Simulation summary

Task: estimate the r2SCAN+D3(BJ) result for C$_5$H$_3$At$_2$N (Fmm2, orthorhombic).
Answer: atomic volume 17 Å3/atom

Q: What does DFT (PBEsol) give for Sr$_2$VSe$_4$ (I4/mmm, tetragonal)?
A: The net magnetic moment μ is 0.2 μB/atom.

Q: What does vdW-DF-cx give for VSn$_3$Se$_8$ (P-3m1, trigonal)?
A: The calculated bandgap is 0.0 eV.

Experiment gives MgY (Pm-3m) a volume of 27.65 Å³/atom (diffraction).
Q: What does DFT (LDA) give for B2 MgY (Pm-3m, cubic)?
A: The atomic volume is 25 Å3/atom.

Q: What does hybrid DFT (HSE06) give for ScAlPAs (Cm, monoclinic)?
A: The calculated smallest valence-to-conduction band gap at the same k-point is 0.743 eV and the 50th-percentile optical transition energy is 3.562 eV.

Q: What does r2SCAN+rVV10 give for AlB5N4P2 (P-6m2)?
A: The effective mass of electrons is 0.39 m0.

Q: What does SevenNet-l3i5 (machine-learned potential) give for Ni4IrPdGe2 (P-4m2) (remark: without LO-TO splitting)?
A: The ω$_{max}$(Γ) is 228 cm^-1.

Q: What does hybrid DFT (HSE06) give for Eu$_2$In$_6$Cd (P-3m1, trigonal)?
A: The calculated bandgap is 0.0 eV.